Calculated properties

- trigonal CN₂O₂Yb₂ (P3̄m1), point defect B_C, 1 in 4: r2SCAN lattice constant a 3.635 Å, lattice constant c 8.154 Å, mean distance from the doped site to its 2 nearest neighbours 1.334 Å
- hexagonal AuCoS₂ (P6₃/mmc), point defect Pb_Co, 1 in 8: r2SCAN lattice constant a 3.443 Å, lattice constant c 13.93 Å, mean distance from the doped site to its 6 nearest neighbours 2.560 Å, change in volume per atom 6.141 %
- Mg4Zn3 (P6/mmm), Ag substituting for Mg (14-fold site), 1 in 24: r2SCAN lattice constant a 5.145 Å, lattice constant c 5.513 Å, mean distance from the doped site to its 14 nearest neighbours 3.025 Å, change in volume per atom -1.098 %
- rhombohedral Ni₃Pt₂ (R3̄m), point defect Pd_Pt, 1 in 14: PBEsol lattice constant a 2.648 Å, lattice constant c 31.04 Å, mean distance from the doped site to its 12 nearest neighbours 2.631 Å, change in volume per atom -0.154 %
- monoclinic Bi₃SbSe₃ (P2₁/m): r2SCAN lattice constant a 8.921 Å, lattice constant b 4.267 Å, lattice constant c 12.15 Å
- hexagonal Co₅W (P6̄2m): PBEsol lattice constant a 4.353 Å, lattice constant c 3.988 Å
- trigonal AgAl₅ (P3m1), point defect Ge_Al (site 6 of 10), 1 in 40: r2SCAN lattice constant a 2.853 Å, lattice constant c 27.62 Å, change in volume per atom 0.218 %
- YAgSnTe3 (P21/m): HSE06 lattice constant a 8.870 Å, lattice constant b 4.330 Å, lattice constant c 9.779 Å, density 6.362 g/cm³, mean distance to the nearest neighbour 2.985 Å, β of the conventional cell 104.0 °
- monoclinic AsMg₂P₃Si₂ (C2): r2SCAN lattice constant a 11.76 Å, lattice constant b 5.754 Å, lattice constant c 5.791 Å
- monoclinic F₅VZn (C2/c), point defect O_F (site 1 of 3), 5% O: HSE06 lattice constant a 8.525 Å, lattice constant b 6.180 Å, lattice constant c 7.480 Å, mean distance from the doped site to its 3 nearest neighbours 2.008 Å, change in volume per atom -0.777 %
- rhombohedral Ca₄O₆Ru (R3̄c): r2SCAN lattice constant a 9.377 Å, lattice constant c 11.09 Å, density 4.215 g/cm³, mean distance to the nearest neighbour 2.148 Å, mean distance from Ca to its 6 nearest neighbours 2.418 Å
- tetragonal Ga₄Ir₄Sr₃ (I4̄2m), point defect Ge_Ga, 1 in 12: r2SCAN lattice constant a 7.747 Å, lattice constant c 7.747 Å, mean distance from the doped site to its 4 nearest neighbours 2.492 Å, change in volume per atom -0.145 %
- Re2SSeTe2, sheet: r2SCAN lattice constant a 6.801 Å, lattice constant b 7.015 Å, height between the outermost atoms 3.440 Å
- FeSi (Pm-3m), Mn substituting for Fe, 1 in 16: r2SCAN lattice constant a 2.727 Å, mean distance from the doped site to its 8 nearest neighbours 2.349 Å, change in volume per atom -0.061 %
- wolframite-type O₄ScTa, point defect Hf_Ta, 1 in 4: r2SCAN lattice constant a 4.839 Å, lattice constant b 5.712 Å, lattice constant c 5.166 Å, mean distance from the doped site to its 6 nearest neighbours 2.078 Å, change in volume per atom 1.429 %
- δ-Pd2Al3 (P-3m1): r2SCAN (remark: doubtful: the k-mesh, or the interpolation on it, may be too coarse) lattice constant a 4.204 Å, lattice constant c 5.190 Å [measured: a = 4.21, c = 5.15 Å]
- O1-NiO2 (P-3m1), Cu substituting for Ni, 1 in 9: r²SCAN+D3(BJ) lattice constant a 2.785 Å, mean distance from the doped site to its 6 nearest neighbours 1.911 Å, change in volume per atom -0.549 %
- rhombohedral Al₄As₅Ga₃P₂ (R3m), point defect Te_As (site 1 of 5), 1 in 15: r2SCAN lattice constant a 3.994 Å, lattice constant c 68.35 Å, mean distance from the doped site to its 4 nearest neighbours 2.679 Å, change in volume per atom 1.681 %
- monoclinic AuLaSiZn₂ (C2), point defect Al_Si, 1 in 5: r2SCAN lattice constant a 6.110 Å, lattice constant b 10.47 Å, lattice constant c 4.315 Å, mean distance from the doped site to its 5 nearest neighbours 2.566 Å, change in volume per atom 1.007 %
- orthorhombic AsNa₂O₄Rb (I222): r2SCAN lattice constant a 5.784 Å, lattice constant b 5.786 Å, lattice constant c 7.466 Å, density 3.594 g/cm³, mean distance to the nearest neighbour 2.005 Å, mean distance from As to its 4 nearest neighbours 1.708 Å
- monoclinic Hf₄S₂Se₅Te (Pm), point defect O_Se (site 5 of 5), 1 in 10: r²SCAN+D3(BJ) lattice constant a 6.423 Å, lattice constant b 3.720 Å, lattice constant c 12.57 Å, mean distance from the doped site to its 3 nearest neighbours 2.105 Å, change in volume per atom -2.022 %
- chalcopyrite CuGaSe2 (I-42d): r2SCAN lattice constant a 5.612 Å, lattice constant c 11.09 Å [measured: a = 5.618, c = 11.01 Å (chalcopyrite, 298 K)]
- Nb3Si2 (P4/mbm), Li substituting for Si, 12.5% Li: r2SCAN lattice constant a 6.752 Å, lattice constant c 3.472 Å, mean distance from the doped site to its 9 nearest neighbours 2.642 Å, change in volume per atom -0.355 %
- antiperovskite OSnSr₃ (Pm3̄m), point defect S_Sn, 1 in 8: r2SCAN lattice constant a 5.127 Å, mean distance from the doped site to its 12 nearest neighbours 3.675 Å, change in volume per atom -1.198 %
- cubic AsMnRu₂ (Fm3̄m): PBEsol lattice constant a 5.961 Å, density 10.41 g/cm³, mean distance to the nearest neighbour 2.581 Å, mean distance from As to its 8 nearest neighbours 2.581 Å
- orthorhombic NbSn₂ (Fddd): r2SCAN lattice constant a 5.689 Å, lattice constant b 9.891 Å, lattice constant c 19.21 Å, density 8.119 g/cm³, mean distance to the nearest neighbour 2.893 Å, mean distance from Sn to its 15 nearest neighbours 3.380 Å [measured: a = 5.626, b = 9.874, c = 19.116 Å (diffraction, on the paper's own axes), density = 8.08 g/cm³]
- wurtzite-derived MoN₄Zn₃, point defect Ta_Mo, 1 in 4: r2SCAN lattice constant a 6.512 Å, lattice constant b 5.636 Å, lattice constant c 5.307 Å, mean distance from the doped site to its 4 nearest neighbours 1.942 Å, change in volume per atom 0.630 %
- orthorhombic CdK₂Sn (Cmcm): r2SCAN lattice constant a 10.93 Å, lattice constant b 8.595 Å, lattice constant c 6.443 Å
- cubic Mn₃Pt (Pm3̄m), point defect Li_Mn, 1 in 24: PBEsol (remark: doubtful) lattice constant a 3.654 Å, mean distance from the doped site to its 12 nearest neighbours 2.609 Å, change in volume per atom 5.285 %
- orthorhombic Pt₄Sr₃Zn₄ (Immm): r2SCAN lattice constant a 4.266 Å, lattice constant b 4.317 Å, lattice constant c 26.04 Å
- monoclinic B₄InSb₅ (Cm): PBEsol lattice constant a 6.658 Å, lattice constant b 19.65 Å, lattice constant c 3.770 Å
- tetragonal OSZr: r2SCAN lattice constant a 3.601 Å, lattice constant c 6.376 Å